Formula  Symmetry  experiment  Theory  Atomic volume [Å3/atom]
monoclinic O2Zr  P21/c, no. 14  volume = 11.73 Å³/atom (298 K, diffraction)  r2SCAN meta-GGA  11.8
O2SnZn  Cm, no. 8  -  DFT (PBEsol)  16.0
hcp Ag  -  volume = 17.81 Å³/atom (diffraction)  vdW-DF-C09  16.7
PtSi2Ti  Pmn21, no. 31  -  SevenNet-l3i5 (machine-learned potential)  14.8
ordered Mg0.25Zn0.125Cd0.625O  Cm, no. 8  -  DFT (PBEsol)  14.4
As2CrMn  Pmc21, no. 26  -  DFT (PBEsol)  13.8
α-SiZr  -  volume = 17.41 Å³/atom (diffraction)  PET-OMat-S (machine-learned potential)  17.7
TiNbN2  I41/amd  -  r2SCAN meta-GGA  10.2
Cl3I3PbTi  P3, no. 143  -  DFT-LDA  32.0
MgZnSn2O6  R3  -  DFT (PBEsol)  11.4
rocksalt NY  -  volume = 14.50 Å³/atom (diffraction)  PET-MAD-S 1.6 (machine-learned potential)  14.8
LiN3Na2O6  Imm2, no. 44  -  SevenNet-l3i5 (machine-learned potential)  12.8